{"compound": "BaNb4O10", "space_group": "C2", "system": "temperature: 300", "method": "Boltzmann equation in PET-MAD, on a structure that the potential relaxed and DFT didn't", "directionally averaged lattice contribution to the thermal conductivity at 300 K (MLFF + BTE) [W m⁻¹ K⁻¹]": 4.16, "κph at 300 K along the most thermally conductive direction, from the BTE using a machine learning potential (MLP) [W m⁻¹ K⁻¹]": 8.02, "Boltzmann-transport lattice thermal conductivity κl along the poorest-conducting direction at 300 K from a machine-learned force field [W m⁻¹ K⁻¹]": 1.85, "max/min LTC anisotropy at 300 K (MLIP-BTE)": 4.33, "average lattice thermal conductivity without isotope scattering at 300 K from the Boltzmann transport equation with a machine-learned interatomic potential [W m⁻¹ K⁻¹]": 4.16, "average fractional linewidth Γ/ω at T = 300 K from the phonon BTE with an ML potential [%]": 3.45}
{"compound": "LiNb2O5", "space_group": "Cmcm", "method": "PBEsol+U", "high-frequency relative permittivity": 5.28, "frequency of the softest optical mode at the Brillouin-zone center [cm⁻¹]": 60, "frequency of the highest optical mode at the Γ point (LO–TO splitting included) [cm⁻¹]": 866}
{"compound": "hexagonal ScZrN", "space_group": "P6̄m2, no. 187", "method": "r²SCAN, from the Fermi surface", "directionally averaged Drude plasma energy [eV]": 2.17}
{"compound": "triclinic FeGeSi₃₀", "space_group": "P1, no. 1", "method": "r²SCAN", "density ρ [g/cm3]": 2.51, "energy relative to the most stable decomposition products [meV/atom]": 107, "cohesive energy of the solid [eV per atom]": 4.56}
{"compound": "cubic MgCd₇Se₈", "space_group": "F4̄3m, no. 216", "method": "r²SCAN+rVV10", "compression modulus [GPa]": 54}
{"compound": "cubic Ba₂SmSbO₆", "space_group": "Fm3̄m, no. 225", "method": "HSE06", "remark": "4f levels left out", "computed direct gap Eg^dir [eV]": 5.83, "computed electronic band gap Eg with SOC included [eV]": 5.82}
{"compound": "hexagonal BaAuBi", "space_group": "P6̄m2, no. 187", "method": "r²SCAN+rVV10", "compression modulus [GPa]": 47}
{"compound": "tetragonal ThGeS", "space_group": "I4/mmm, no. 139", "method": "r²SCAN+rVV10", "E_f [eV per atom]": -1.61}
{"compound": "monoclinic CdSb₄O₉", "space_group": "P2/c, no. 13", "system": "temperature: 300, mass of: Sb, mass: 209.0", "method": "Boltzmann equation in r²SCAN, with Sb's mass set to 209", "share of κ_lat due to interband phonon tunnelling at 300 K (r2SCAN, Boltzmann equation, mass substitution on one element) [%]": 14.31, "4-phonon to total scattering rate ratio τ_4ph⁻¹/τ_tot⁻¹ for heat-carrying modes with one element's mass rescaled (phonon BTE, r2SCAN, 300 K) [%]": 7.4, "phonon mean free path at 50% cumulative lattice thermal conductivity at 300 K (BTE, r2SCAN, one element's mass changed) [nm]": 43.6, "lattice thermal conductivity along the a axis at 300 K from the Boltzmann transport equation in r2SCAN with the atomic mass of one element changed [W m⁻¹ K⁻¹]": 2.10, "phonon thermal conductivity along the b axis at T = 300 K from r²SCAN Boltzmann transport calculations with the mass of one atomic species modified [W m⁻¹ K⁻¹]": 2.11, "c-axis lattice thermal conductivity at 300 K from the Boltzmann transport equation in r2SCAN with the atomic mass of one element altered [W m⁻¹ K⁻¹]": 3.10}
{"compound": "orthorhombic AlTa₂O₆", "space_group": "Cmmm, no. 65", "method": "r²SCAN", "magnetic moment per atom [Bohr magnetons per atom]": 0.00}
{"compound": "Hg2CdSe2S", "space_group": "Cmc21", "method": "HSE06", "computed bandgap energy [eV]": 0.62}
{"compound": "pseudowollastonite-type SrGeO₃", "expt.": "volume 15.91 Å³/atom (293 K, diffraction)", "method": "r²SCAN+rVV10", "volume [Å³ per atom]": 15.8}
{"compound": "orthorhombic YIn₅", "space_group": "Cmmm, no. 65", "method": "r²SCAN", "density ρ [g/cm3]": 7.29, "energy relative to the most stable decomposition products [meV/atom]": 77, "DOS at the Fermi level [per eV per atom]": 0.48}
{"compound": "orthorhombic MgTi₃N₄", "space_group": "Cmmm, no. 65", "method": "linear response in r²SCAN", "electron-phonon coupling constant λ": 0.608}
{"compound": "Cu2Ga2Te3S", "space_group": "C2", "method": "HSEsol", "static relative permittivity": 11.0}
{"compound": "PbAl2O4", "space_group": "Ama2", "method": "r²SCAN", "compression modulus [GPa]": 74}
{"compound": "orthorhombic Lu₃InS₆", "space_group": "Cmc2₁, no. 36", "method": "r²SCAN+rVV10", "BTE-calculated LTC along the a axis at 300 K using r2SCAN [W m⁻¹ K⁻¹]": 2.75, "BTE-calculated b-direction phonon thermal conductivity κph at 300 K in r2SCAN [W m⁻¹ K⁻¹]": 2.20, "c-axis phonon thermal conductivity κph at T = 300 K (Boltzmann transport equation, r²SCAN meta-GGA) [W m⁻¹ K⁻¹]": 3.38, "κ-weighted median phonon MFP (r2SCAN, BTE, 300 K) [nm]": 49.8, "direction-averaged phonon thermal conductivity of the isotopically pure crystal at 300 K from the Boltzmann transport equation with r2SCAN [W m⁻¹ K⁻¹]": 2.78, "fractional four-phonon contribution to the inverse lifetime of heat-carrying phonons at 300 K from Boltzmann transport theory at the r2SCAN level [%]": 5.9}
{"compound": "Hf2TiN3", "space_group": "I4/mmm", "method": "r²SCAN+DMFT at 600 K with no U on the anions", "DMFT optical conductivity integrated up to 0.5 eV, normalized to the band-structure value [%]": 92, "daylight transmittance of a 10 nm film of the metal from dynamical mean-field theory [%]": 48, "DMFT solar absorptance of a flat surface [%]": 25.2, "optical absorption coefficient α at λ = 5000 nm (DMFT) [per μm]": 66.1, "5000 nm optical reflectivity within DMFT [%]": 96, "paramagnetic gap from the DMFT optics calculation [eV]": 0.0}
{"compound": "ilmenite-type MgTiO₃", "method": "r²SCAN", "largest eigenvalue of κ_lat (r2SCAN, phonon BTE, T = 300 K) [W m⁻¹ K⁻¹]": 12.29, "r2SCAN isotope effect P = (κ_pure − κ_nat)/κ_nat on the lattice thermal conductivity at 300 K [%]": 1.13}
{"compound": "wurtzite MgSe", "space_group": "P63mc", "method": "Meep, on r²SCAN+rVV10 with the gap of HSE06", "flat-lens zone efficiency at λ = 365 nm [%]": 74.2}
{"compound": "monoclinic AcHgIn", "space_group": "C2/m, no. 12", "method": "r²SCAN", "density ρ [g/cm3]": 10.12, "energy relative to the most stable decomposition products [meV/atom]": 35, "cohesive energy of the solid [eV per atom]": 2.74, "DOS at the Fermi level [per eV per atom]": 0.49}
{"compound": "tetragonal TbAgOS", "space_group": "P4/nmm, no. 129", "method": "r²SCAN", "volume [Å³ per atom]": 17.2}
{"compound": "orthorhombic MgGeN2", "space_group": "Pna21", "expt.": "MgGeN2 (Pna21): band gap 4.28 eV (film, optical transmittance)", "method": "r²SCAN", "computed bandgap energy [eV]": 3.35}
{"compound": "monoclinic Na₄CdO₃", "space_group": "Cc, no. 9", "method": "HSE06, with r²SCAN's spin-orbit correction", "computed band gap energy Eg of the photodiode material [eV]": 2.36}
{"compound": "orthorhombic Hf₄AlC₂", "space_group": "Cmcm, no. 63", "method": "r²SCAN, from the optical spectrum", "plasma frequency of the Drude term [eV]": 3.61}
{"compound": "LaCdGa", "space_group": "C2/m", "method": "r²SCAN", "compression modulus [GPa]": 59}
{"compound": "VO₂(B)", "space_group": "C2/m, no. 12", "expt.": "VO2 (P21/c): thermal conductivity 3.5 W/(m K) (polycrystal, 99% dense, 295 K, laser flash)", "method": "Boltzmann equation in r²SCAN", "remark": "without scattering by electrons or spins", "ratio of largest to smallest principal lattice thermal conductivity at 300 K from the phonon Boltzmann equation at the r²SCAN level": 1.35, "lattice thermal conductivity along the least conductive direction at 300 K (r2SCAN) [W m⁻¹ K⁻¹]": 7.29, "direction-averaged lattice contribution to the thermal conductivity at 300 K from Boltzmann transport theory at the r2SCAN level [W m⁻¹ K⁻¹]": 8.26}
{"compound": "La6OsO12", "space_group": "R-3", "method": "r²SCAN", "remark": "the magnetic order is undecided", "magnetic moment per atom [Bohr magnetons per atom]": 0.11}
{"compound": "trigonal InSnSb", "space_group": "P3m1, no. 156", "method": "r²SCAN, for the best-conducting or the mean polarisation", "remark": "above a zero of ε1 at 0.89 eV that is too damped to count", "lowest plasmon energy (best-conducting or mean polarization) [eV]": 13.56}
{"compound": "α-PbO2-type CaCl₂", "expt.": "CaCl2 (Pnnm): density 2.1 g/cm³ (298 K), cohesive energy 1217.4 kJ/mol (298.15 K, enthalpy of atomisation at 298 K)", "method": "r²SCAN", "density ρ [g/cm3]": 2.21, "energy relative to the most stable decomposition products [meV/atom]": -253, "cohesive energy of the solid [eV per atom]": 4.30}
{"compound": "cubic SrSiO₃", "space_group": "Pm3̄m, no. 221", "method": "G0W0 from r²SCAN (with r²SCAN's spin-orbit coupling added)", "computed minimum direct band gap (G0W0+SOC) [eV]": 6.58, "computed ΔEg (direct minus fundamental, SOC-corrected G0W0) [eV]": 0.72}
{"compound": "orthorhombic Cu₂NiTeO₆", "space_group": "Ibca, no. 73", "method": "r²SCAN+U", "E_f [eV per atom]": -1.06}